Calculated properties

Co$_{8}$RhPt (space group P4/m, #83)
functional: PBEsol+DMFT
highest long-lived on-site d-electron moment in the paramagnetic (PM) phase: 0.934 μ_B
highest instantaneous on-site magnetic moment of the d electrons: 1.687 μ_B
quasi-particle mass in units of the bare band mass: 2.472

C15 Cr2Zr (space group Fd-3m)
functional: HSE06
theoretical band-gap energy: 0.0 eV

Mg$_{4}$CdZnO$_{6}$ (space group P$\bar{3}$m1, #164)
functional: AM05
harmonic average of the effective mass of holes over crystal directions: 1.167 m_0

dehydroxylated pyrophyllite (Al2Si4O11) (space group P-1), +2.25% biaxial strain in the (001) plane
functional: rVV10
remark: without LO-TO splitting
highest phonon wavenumber at q = 0 (without LO–TO splitting): 1033 cm⁻¹

Pd7In (space group I4/mmm), +3% uniaxial strain along [100]
functional: rev-vdW-DF2
density of states within about 0.2 eV of the Fermi energy: 1.276 states/eV per atom

Ni3C (space group R-3c), +1.2% biaxial strain in the (0001) plane
functional: PBEsol
remark: without LO-TO splitting
highest phonon wavenumber at q = 0 (without LO–TO splitting): 700 cm⁻¹

vacancy-ordered double perovskite Rb$_{2}$SnCl$_{6}$ (space group Fm$\bar{3}$m, #225), +2% [001] uniaxial strain
functional: MACE-MPA-0 (machine-learned potential)
E(ε) − E(0): 0.379 meV atom⁻¹
uniaxial tensile stress (negative in compression): 0.202 GPa

Ba2SrSO6 (space group Fm-3m), at 3 GPa
functional: r2SCAN
lattice constant a: 8.122 angstrom
mass per unit volume: 6.078 g cm⁻³
mean NN distance: 1.997 angstrom
shortest Sr nearest-neighbour distance: 2.373 angstrom
d$_{max}$ from Sr to its first coordination shell: 2.373 angstrom
volume change: -2.225 %

La$_{6}$N$_{2}$O$_{2}$SeS$_{3}$ (space group Cm, #8)
functional: r2SCAN
orientationally averaged electronic relative permittivity ε$_{r}$,∞: 5.666
directionally averaged long-wavelength refractive index: 2.380

Cd6SnO8 (space group Fm-3m)
functional: HSE06
theoretical smallest direct gap: 1.443 eV

La5ScRh2Zn4 (space group I4mm)
functional: WC
density of states within about 0.4 eV of the Fermi energy: 0.905 states/eV per atom

Ba$_{2}$As (space group I4/mmm, #139)
functional: PBEsol
density of states within about 0.4 eV of the Fermi energy: 0.638 states/eV per atom

TaPt$_{3}$ (space group Pm$\bar{3}$m, #221)
functional: r²SCAN+SOC
atomic volume: 16 Å^3/atom
experimental value: TaPt3 (Pmmn): volume 15.39 Å³/atom (diffraction)

LuGaO3 (space group R32)
functional: LDA
theoretical band-gap energy: 3.0 eV

Cd$_{2}$Pb$_{2}$BiAs$_{3}$ (space group C2, #5), using the Cd$_{2}$Sn$_{2}$BiAs$_{3}$ cell parameters
functional: r2SCAN
remark: without LO-TO splitting
highest phonon wavenumber at q = 0 (without LO–TO splitting): 209 cm⁻¹

MgO (space group F$\bar{4}$3m, #216), using the ZnO cell parameters
functional: PBEsol
mean NN distance: 1.970 angstrom
average of the 4 shortest interatomic distances from the Mg site: 1.970 angstrom